Simulation summary

formula & symmetry & case & theory & volume [Å³ per atom] & experiment \\
\hline
diamond (carbon) & - & under biaxial strain of -1% in the (001) plane & MEAM (force field) & 5.6 & unstrained C (Fd-3m): volume = 5.67 Å³/atom (293 K, diffraction) \\
ordered Sn0.5Ge0.5O2 & P2/c & under biaxial strain of -2.4% in the (100) plane & PET-OMAD-S (machine-learned potential) & 10.3 & - \\
FeGa2Te4 & P-42m & at 6 GPa & DFT (PBEsol) & 25.6 & - \\
MoRuSi & F-43m & - & DFT (LDA) & 15.6 & - \\
TaNbCr3Mn & R3m & - & DFT (PBE) & 13.7 & - \\
BaV2Nb2O9 & Cmc21 & - & PBE+U & 15.7 & - \\
InBAsSb & Pmm2 & - & AM05 & 23.2 & - \\
Si3As3N & P63/m & under biaxial strain of -1.5% in the (0001) plane & PET-OMat-S+D3(BJ) (machine-learned potential) & 20.0 & - \\